Simulation summary

| Compound | Symmetry | Case | Functional | Cell volume per atom [Å³ per atom] | experimental value |
|---|---|---|---|---|---|
| HfCd | P4/nmm | - | r2SCAN | 21.3 | - |
| tetragonal HfSiO4 | I-4m2 | - | r2SCAN | 11.2 | HfSiO4 (I41/amd): volume = 10.73 Å³/atom (diffraction) |
| rhombohedral Al3B2P4Sb | R3m | - | PBEsol | 17.7 | - |
| tetragonal ZnRu3SiGe | I4/mmm | - | PET-OMat-S (machine-learned potential) | 13.5 | - |
| rhombohedral HfTeH2 | R3m | - | HSE06 | 13.5 | - |
| tetragonal AlCuMg2Se4 | I-42m | +3% isotropic strain within the (100) plane | r2SCAN | 24.3 | - |
| orthorhombic CuIrRuNb | Pmmm | - | HSEsol | 13.7 | - |
| SrSc2ZrO6 | P-3m1 | - | LDA | 13.1 | - |
| rhombohedral NiCu2Ba | R3m | - | HSEsol | 20.1 | - |
| rhombohedral AlGa4BN6 | R3 | uniaxial [0001] strain of -1% | MACE-MPA-0 (machine-learned potential) | 10.3 | - |
| cubic RhAgCs2F6 | Fm-3m | - | PBEsol | 16.9 | - |
| SrMgPd2Ga | I-4m2 | - | PBEsol | 20.4 | - |